Calculated properties

Crystal  Space group  Method  Remark  Volume [A^3/atom]  experimental value
Au3 In1  P-3m1  PET-MAD-S 1.6 (machine-learned potential)  doubtful: it relaxed to a cell whose proportions differ from the given one's by over 8%  19  Au3 In1 (Pmmn): volume = 17.98 Å³/atom (diffraction)